Bi4V2O11 (P-1), point defect Sb_Bi (site 1 of 2), 1 in 8 by r2SCAN => calculated widest band gap in the vicinity of the Fermi level 2.198 eV, calculated ε(lowest unoccupied) − ε(highest occupied) 2.198 eV
B3PAsSb (Cm), neutral point defect P_As, 36-atom cell by HSEsol => calculated widest band gap in the vicinity of the Fermi level 1.227 eV, calculated ε(lowest unoccupied) − ε(highest occupied) 1.227 eV
YHBrI (P-6m2) by LDA => calculated widest band gap in the vicinity of the Fermi level 2.785 eV, calculated ε(lowest unoccupied) − ε(highest occupied) 2.785 eV
chalcopyrite MgGeP2 by DD-r²SCANH => calculated widest band gap in the vicinity of the Fermi level 2.276 eV, calculated ε(lowest unoccupied) − ε(highest occupied) 2.276 eV; vs experimental value: MgGeP2 (sphalerite, F-43m): band gap = 2.0 eV
LiLuNiSn (F-43m), point defect Sr_Lu, 1 in 8 by HSE06 => calculated widest band gap in the vicinity of the Fermi level 0.438 eV, calculated ε(lowest unoccupied) − ε(highest occupied) 0.000 eV
ScPb2BiO6 (P2_1/c), point defect Sb_Bi, 1 in 4 by HSE12s => calculated widest band gap in the vicinity of the Fermi level 2.658 eV, calculated ε(lowest unoccupied) − ε(highest occupied) 2.658 eV
ilmenite-type ZnSiO₃, B on the Zn site, 1-in-8 replacement by HSE06 => calculated widest band gap in the vicinity of the Fermi level 5.306 eV, calculated ε(lowest unoccupied) − ε(highest occupied) 0.000 eV
Cd4HgSe2Te3 (Cm), point defect As_Te (site 2 of 3), 1 in 9 by CAM-B3LYP => calculated widest band gap in the vicinity of the Fermi level 0.919 eV, calculated ε(lowest unoccupied) − ε(highest occupied) 0.000 eV
Ba2AlSiP (P-1) by HSE06 => calculated widest band gap in the vicinity of the Fermi level 0.620 eV, calculated ε(lowest unoccupied) − ε(highest occupied) 0.620 eV
NaCuMnSe2 (Cm) by PBE0 => calculated widest band gap in the vicinity of the Fermi level 2.501 eV, calculated ε(lowest unoccupied) − ε(highest occupied) 2.501 eV, largest atomic spin magnetic moment 4.324 μ_B
CaCu2O4 (Pmna) by DD-r²SCANH => calculated widest band gap in the vicinity of the Fermi level 2.695 eV, calculated ε(lowest unoccupied) − ε(highest occupied) 2.695 eV
AgInTe2 (I-42d), P substituting for Ag, 12.5% P by DD-r²SCANH (remark: doubtful) => calculated widest band gap in the vicinity of the Fermi level 0.540 eV; vs experimental value: undoped AgInTe2 (I-42d): band gap = 0.95 eV (300 K, thermal gap)
CsPbCO3F (P-6m2) by r²SCAN0 => calculated widest band gap in the vicinity of the Fermi level 5.806 eV, calculated ε(lowest unoccupied) − ε(highest occupied) 5.806 eV; vs experimental value: band gap = 4.15 eV
Mg3MnN3 (Cmcm), point defect P_N (6-fold site), 1 in 12 by HSE06 => calculated widest band gap in the vicinity of the Fermi level 1.315 eV, calculated ε(lowest unoccupied) − ε(highest occupied) 1.315 eV, M_tot per cell 0.000 μ_B, largest atomic spin magnetic moment 1.879 μ_B
AlAs by LDA => calculated widest band gap in the vicinity of the Fermi level 1.349 eV, calculated ε(lowest unoccupied) − ε(highest occupied) 1.349 eV; vs experimental value: band gap = 2.16 eV (approximate)
In3Ga5As8 (P1), neutral As vacancy (site 7 of 8), 32-atom cell by HSE06 => calculated widest band gap in the vicinity of the Fermi level 0.425 eV, calculated ε(lowest unoccupied) − ε(highest occupied) 0.000 eV
In3GaSe2S2 (P3m1) by DD-r²SCANH => calculated widest band gap in the vicinity of the Fermi level 1.748 eV, calculated ε(lowest unoccupied) − ε(highest occupied) 1.748 eV
InGaAs2 (Pmc2_1), neutral point defect V_As (site 2 of 2), 32-atom cell by r²SCAN+D3(BJ) => calculated widest band gap in the vicinity of the Fermi level 0.603 eV, calculated ε(lowest unoccupied) − ε(highest occupied) 0.000 eV; vs experimental value: Ga0.5In0.5As (alloy): band gap = 0.8 eV (polycrystal, 100 K, direct, n = 5e16 to 2.5e18 cm-3, photoconductivity)
MgZrRhIn (F-43m), neutral point defect Mg_Rh, 32-atom cell by HSE06 => calculated widest band gap in the vicinity of the Fermi level 0.407 eV, calculated ε(lowest unoccupied) − ε(highest occupied) 0.000 eV
8H-SiC (P6_3mc), point defect Mn_Si (site 2 of 4), 3.12% Mn by PBEsol => calculated widest band gap in the vicinity of the Fermi level 0.659 eV, calculated ε(lowest unoccupied) − ε(highest occupied) 0.000 eV; vs experimental value: undoped SiC (8-layer polytype, P63mc): band gap = 2.8 eV (optical)
Mg3Sn5O8 (Pm) by HSE06+D3(BJ) => calculated widest band gap in the vicinity of the Fermi level 1.175 eV, calculated ε(lowest unoccupied) − ε(highest occupied) 1.175 eV
reidite (ZrSiO4), point defect Pd_Zr, 1 in 4 by DD-RSH-CAM (remark: doubtful) => calculated widest band gap in the vicinity of the Fermi level 4.009 eV; vs experimental value: undoped ZrSiO4 (amorphous): band gap = 6.0 eV
GeSi13 (Cm), P substituting for Si (site 7 of 7), 1 in 65 by vdW-DF2 => calculated widest band gap in the vicinity of the Fermi level 0.788 eV, calculated ε(lowest unoccupied) − ε(highest occupied) 0.000 eV
coesite (SiO2), point defect Bi_Si (site 2 of 2), 1 in 8 by HSE06 => calculated widest band gap in the vicinity of the Fermi level 4.045 eV, calculated ε(lowest unoccupied) − ε(highest occupied) 1.565 eV, M_tot per cell 1 μ_B, largest atomic spin magnetic moment 0.239 μ_B; vs experimental value: undoped SiO2 (quartz, P3121): band gap = 9.0 eV (approximate)